Calculated properties

When MnFe₂O₅ [Cc] is calculated with PBEsol+DMFT at 600 K with no U on the anions, paramagnetic, at long wavelengths, the long-wave refractive index by DMFT is 2.62.
We ran DFT-r2SCAN on B2 ScCo and found that its net moment is 0.0 μB per atom.
When KNaCaSiS₄ [P2₁] is calculated with DFT-HSE06, the calculated band gap is 4.2 eV.
We ran GW (G₀W₀@r2SCAN) on diaspore (aluminium oxyhydroxide) [Pnma] and found that its calculated band gap is 9.2 eV.
We ran Boltzmann equation in r2SCAN+rVV10 on Ba11InSb2As7 [Iba2] and found that its share of the lattice thermal conductivity that is tunnelling between modes in r2SCAN with dispersion forces at 300 K is 49 % and its mean width of the phonons, as a share of their frequency, in r2SCAN with dispersion forces at 300 K is 4.0 %.
When PtTe [P6₃/mmc] is calculated with DFT-PBEsol, the volume is 21 Å³ per atom. In the lab, it shows a volume of 19.93 Å³/atom (diffraction).
We ran DFT-HSE06 on KSnSb [P63mc] and found that its calculated least direct gap is 0.78 eV.
When Mn₄Co [I4/mmm] is calculated with DFT-r2SCAN, the net moment is 0.0 μB per atom.
We ran DFT-r2SCAN on Li₃Pd₂CuH₉ [P4/mmm] and found that its density is 4.16 g/cm³, its energy above competing phases is 40 meV/atom, its cohesive energy is 2.75 eV/atom and its states at Fermi level is 0.09 per eV per atom.
We ran DFT-r2SCAN on a Mg₃ZnS₄(331) slab [P4̄3m] and found that its surface energy is 0.8 J/m².
When YBi₇Mo₄O₂₄ [P1] is calculated with Meep, on r2SCAN with the gap of HSE06, the efficiency of a flat lens's zone at 633 nm is 54 %.
When Al₂PON₃ [P2₁/m] is calculated with DFT-r2SCAN, the volume is 11 Å³ per atom.